Computed values

Ba2AlNbO6 (space group Fm-3m) was studied in MACE-MPA-0 (machine-learned potential), where its volume per atom equals 13 A^3/atom.
trigonal Zr2TaRh9 (space group P-3m1, No. 164) was studied in r2SCAN+SOC, where its volume per atom equals 15 A^3/atom.
Within r2SCAN+D3(BJ), monoclinic Hf2GeS4Se2 (space group Cm, No. 8) (-1.5% uniaxial strain along [010]) is found to have a volume per atom of 23 A^3/atom.
Sr2AuCu (space group R3m) was studied in r²SCAN, where its volume per atom equals 34 A^3/atom.
Na2SnGeI6 (space group R3) was studied in r²SCAN (remark: doubtful: this method may have relaxed the cell to another structure than the given one), where its volume per atom equals 41 A^3/atom.
Within rigid-ion Morse (force field), rhombohedral Sc2ZnGeO6 (space group R3, No. 146) is found to have a volume per atom of 11 A^3/atom.
NiGaSn (space group F-43m) was studied in r²SCAN, where its volume per atom equals 17 A^3/atom.
trigonal ordered Mg0.25Zn0.75S0.75Te0.25 (space group P3m1, No. 156) was studied in r²SCAN, where its volume per atom equals 23 A^3/atom.
Within r2SCANh, monoclinic Cd2SnO4 (space group C2/m, No. 12) is found to have a volume per atom of 13 A^3/atom. When Cd2SnO4 (Pbam) is measured, the volume is 12.51 Å³/atom (diffraction).
Within r²SCAN, trigonal TiCr2SiC4 (space group P3m1, No. 156) is found to have a volume per atom of 11 A^3/atom.
trigonal IrRh2 (space group P-3m1, No. 164) was studied in SCAN, where its volume per atom equals 14 A^3/atom.
tetragonal CoAuSn4 (space group P4/mmm, No. 123) was studied in r2SCAN+rVV10, where its volume per atom equals 22 A^3/atom.